Computed values

r2SCAN+rVV10 predicts that YCoC2 in Amm2, #38 has a ΔH_f of -0.40 eV/atom.
isotropic Eliashberg theory in r2SCAN predicts that ZrTiAs in I4/mmm, #139 has a T_c obtained from the isotropic Eliashberg equations with the r²SCAN functional of 0.0 K.
r2SCAN+U predicts that alpha-Sr2VO4 in I4/mmm has a volume of 13.4 Å³/atom. Measurements on it find a volume of 13.22 Å³/atom (diffraction).
DFT (r2SCAN) gives LiPt2In4 in P4/mmm, #123 a volume of 19.4 Å³/atom.